Computed values

Q: What does DFT-PBEsol give for rock-salt ScN (Fm-3m, cubic)?
A: The volume is 11 Å³ per atom.
As measured, ScN (Fm-3m) has a volume of 11.39 Å³/atom (diffraction).

Q: What does DFT-PBE give for a (001) film of Ta (about 10 Å thick, with Fe for the outermost Ta)?
A: The work function φ is 4.2 eV.